Calculations on CuPS₃ (space group C222, No. 21) with HSEsol yield a calculated VBM–CBM gap of 2.2 eV. Measurements on CuPS3 (P42/mnm) find a band gap of 2.2 eV (298 K, UV-vis diffuse reflectance).
With PBE0, we obtain for lithium aluminum sulfate (LiAl(SO₄)₂) (space group Cm, No. 8) a calculated VBM–CBM gap of 8.6 eV.
With HSE06 hybrid DFT, we obtain for PReW (space group F4̄3m, No. 216) a calculated VBM–CBM gap of 0.0 eV.
Calculations on Rb2PdI4 (space group P4/mmm) with HSE06 with spin-orbit coupling yield a calculated VBM–CBM gap of 1.7 eV.
With HSEsol, we obtain for Al₂CdLi₂Te₅ (space group P1, No. 1) a calculated VBM–CBM gap of 2.8 eV.
With HSE06 hybrid DFT, we obtain for Na3VOS3 (space group Cmc21) a calculated VBM–CBM gap of 2.9 eV.
Calculations on Ge₃Pd₄Ti₂ (space group Amm2, No. 38) with DFT (PBE) yield a calculated VBM–CBM gap of 0.0 eV.
With r2SCANh, we obtain for AsLi₃P₂Y₂ (space group R3m, No. 160) a calculated VBM–CBM gap of 0.4 eV.
With r2SCAN+rVV10, we obtain for potassium triniobate (KNb₃O₈) (space group P2₁/m, No. 11) a calculated VBM–CBM gap of 3.1 eV. Experiment gives KNb3O8 (Cmcm) an optical gap of 3.06 eV (solid-state synthesis, photocatalyst powder).
With HSE06 hybrid DFT, we obtain for AuCsNa₂O₂ (space group Pnnm, No. 58) a calculated VBM–CBM gap of 3.2 eV.
Calculations on Bi₂F₂O₄Th (space group C2/m, No. 12) with r2SCAN meta-GGA yield a calculated VBM–CBM gap of 3.1 eV.
Calculations on F₇KMo₂ (space group C2, No. 5) with HSE06 hybrid DFT yield a calculated VBM–CBM gap of 4.0 eV.